First-principles data

BeCdSeTe [P3m1] by GGA-PBEsol (remark: doubtful) => static dielectric constant ε0 9.6
NaMgSb [No. 129], -1% uniaxial strain along [110] by GGA-PBEsol (remark: doubtful) => static dielectric constant ε0 17.3
Hg₂SiS₄ [No. 121] by GGA-PBEsol => static dielectric constant ε0 16.1
UCdO4 [Cmmm], +1.6% uniaxial strain along [001] by r²SCAN => static dielectric constant ε0 14.9
CuCNS [No. 186] by GGA-PBEsol => static dielectric constant ε0 5.7
Sc₂GaAlN₄ [No. 82], +1.5% uniaxial strain along [110] by GGA-PBEsol => static dielectric constant ε0 11.8
dolomite CaMgC₂O₆ [No. 148], +0.8% uniaxial strain along [11-20] by GGA-PBEsol => static dielectric constant ε0 8.0; vs measured: unstrained CaMgC2O6 (dolomite, R-3): static permittivity = 6.8 (mean value for natural mineral)
Li₂MgCdSb₂ [No. 115] by GGA-PBEsol (remark: doubtful) => static dielectric constant ε0 17.4
SrCuSeF [P4/nmm], on the lattice of SrCuSF by GGA-PBEsol => static dielectric constant ε0 10.9
CsLuTe₂ [No. 194] by GGA-PBEsol => static dielectric constant ε0 13.2
Ba₂TiSnO₆ [No. 225] by GGA-PBEsol => static dielectric constant ε0 31.0
Li4UO5 [I4/m], +2.25% biaxial strain in the (001) plane by GGA-PBEsol => static dielectric constant ε0 18.4
cubic barium zirconate [No. 221], -1% biaxial strain in the (110) plane by r²SCAN => static dielectric constant ε0 50.7; vs measured: unstrained BaZrO3 (Pm-3m): static permittivity = 40 (ceramic, at 7 GHz)
cesium uranyl chloride [No. 12], +2.25% biaxial strain in the (001) plane, other dimensions held by GGA-PBEsol => static dielectric constant ε0 8.0
Sr₂SiCN₄ [No. 12] by GGA-PBEsol => static dielectric constant ε0 9.0
CaV2O6 [C2/m] by GGA-PBEsol => static dielectric constant ε0 22.0; vs measured: static permittivity = 10.2 (powder, microwave dielectric measurement)
Li₂SiTeO₆ [No. 146] by GGA-PBEsol => static dielectric constant ε0 10.2
HfTiO4 [P-421m], -0.8% biaxial strain in the (001) plane by GGA-PBEsol => static dielectric constant ε0 97.3; vs measured: unstrained HfTiO4 (Pbcn): static permittivity = 33.3 (ceramic, quenched (high) form)
gamma-magnesium orthogermanate by GGA-PBEsol => static dielectric constant ε0 8.4
PdGeS [Pca21] by GGA-PBEsol (remark: doubtful) => static dielectric constant ε0 32.1
Zr3HfO8 [Pmm2] by GGA-PBEsol => static dielectric constant ε0 52.3
B3 magnesium telluride, +1% biaxial strain in the (110) plane, other dimensions held by GGA-PBEsol => static dielectric constant ε0 8.0; vs measured: unstrained MgTe (β, wurtzite, P63mc): static permittivity = 6.1
Li2HfF6 [P-31m], at 6 GPa by r²SCAN => static dielectric constant ε0 8.0
CaCdMo2O8 [I-4] by GGA-PBEsol => static dielectric constant ε0 13.7
Mg2SnGeP4 [I-4] by GGA-PBEsol => static dielectric constant ε0 12.1
YAgS₂ [No. 12] by GGA-PBEsol => static dielectric constant ε0 13.8
AgNCO [No. 160] by r²SCAN => static dielectric constant ε0 6.1
BeMg₂Te₂Se [No. 8] by GGA-PBEsol => static dielectric constant ε0 9.2
KAlO2 [Pbca], +1.6% biaxial strain in the (001) plane by GGA-PBEsol => static dielectric constant ε0 8.8
K₂TaNbO₆ [No. 8], +2% uniaxial strain along [001], other dimensions held by r²SCAN => static dielectric constant ε0 84.9; vs measured: KTa0.50Nb0.50O3 (alloy): static permittivity = 290 (at 12.5 GHz, 350 nm film on R-plane sapphire, resonant cavity)
BeMg₃TeS₃ [No. 38] by GGA-PBEsol => static dielectric constant ε0 7.6
Ba₂SbBr [No. 166] by GGA-PBEsol (remark: doubtful) => static dielectric constant ε0 16.3